Computed values

C, ultrathin sheet, -1% uniaxial strain in its plane, at right angles to a shortest lattice vector
functional: PBEsol
energy relative to the unstrained cell: 3.429 meV/atom
uniaxial stress, positive in tension: -3.545 N/m

Cs1 Lu1 S2 [#194], -3% biaxial strain in the (0001) plane
functional: PBEsol
energy relative to the unstrained cell: 16.15 meV/atom
mean in-plane stress, positive in tension: -3.265 GPa

Ag5 Ni1 Sn2 [#25]
functional: PBE
density of states within about 0.2 eV of the Fermi level: 0.333 states/eV per atom

As1 Ca2 K2 Sb1 [#99]
functional: PBE
energy of formation: -0.8 eV per atom

H2 O4 Te1 [#19], -0.75% biaxial strain in the (001) plane
functional: PBEsol+D3(BJ)
theoretical smallest direct gap: 1.785 eV

Ge3 Si7 [#8], -1.2% uniaxial strain along [100]
functional: PBE
mean electron mass: 0.26 electron masses

PX-phase PbTiO3, +1.5% biaxial strain in the (001) plane
functional: PET-OMat-S (machine-learned potential)
volume: 16 Å³ per atom
experiment: unstrained PbTiO3 (I4/m): volume = 14.65 Å³/atom (293 K, diffraction)

As1 In1 Pt2 [#31]
functional: TPSS
remark: doubtful: it includes the strain energy of another functional's geometry
energy of formation: -0.3 eV per atom

V2WP3 [P-62c]
functional: PET-OMAD-S (machine-learned potential)
remark: without LO-TO splitting
top optical phonon: 457 cm⁻¹

Al1 Ta1 [#123]
functional: PET-OMat-S (machine-learned potential)
bulk modulus: 153 GPa

RuO4 [P-43n], at 1 GPa
functional: r2SCAN+D3(BJ)
lattice constant a: 8.200 Å
density: 3.977 g/cm³
mean distance to the nearest neighbour: 1.688 Å
shortest distance from O to its first shell of neighbours: 1.688 Å
longest distance from O to its first shell of neighbours: 1.688 Å
change in volume: -5.104 %
experiment: RuO4 (brown) at ambient pressure: density = 3.29 g/cm³

TiWO5 [Pmc21]
functional: PET-OMAD-S (machine-learned potential)
lowest optical phonon at the zone centre (negative if imaginary): 47.19 cm⁻¹

Ge1 Pd1 Pt3 Si3 [#6], -1% biaxial strain in the (100) plane
functional: PBE
longest distance from Ge to its first shell of neighbours: 2.930 Å
strain normal to the (100) plane: 1.047 %

CaCo3Sn4O12 [Im-3]
functional: r2SCAN
net moment: 0.1 μB per atom

Tl2SnTe3 [C2/m]
functional: rev-vdW-DF2
energy of formation: -0.2 eV per atom

W2NbCrN4 [P3m1], -1% biaxial strain in the (0001) plane
functional: r2SCAN+SOC
density of states within about 0.4 eV of the Fermi level: 0.450 states/eV per atom

Li1 Na3 S4 [#164]
functional: GW (G0W0@PBE)
theoretical band gap: 2.9 eV

chalcopyrite CuGaTe2 [I-42d], -1.6% biaxial strain in the (001) plane
functional: PBE
strain normal to the (001) plane: 1.675 %

Nb1 Sc1 Si2 [#26]
functional: PBE
volume: 16 Å³ per atom

orthorhombic W2C
functional: PBE
density of states within about 0.4 eV of the Fermi level: 0.475 states/eV per atom

Co1 Si1 [#62]
functional: r2SCAN
remark: doubtful: it includes the strain energy of another functional's geometry
energy relative to the Pmmn structure: -99.84 meV/atom

Cd1 Mn1 Se1 Te1 [#8]
functional: LDA
mean electron mass: 0.14 electron masses

Al5 Cu3 Mn3 Zn1 [#99]
functional: MACE-MPA-0 (machine-learned potential)
volume: 13 Å³ per atom

Fe [Im-3m], spins alternating (001) planes
functional: PBEsol
density of states within about 0.4 eV of the Fermi level: 2.596 states/eV per atom
largest spin moment on one atom: 0.693 μB
experiment: Fe (Im-3m): ordered moment = 2.2 μB (for Fe, neutron scattering)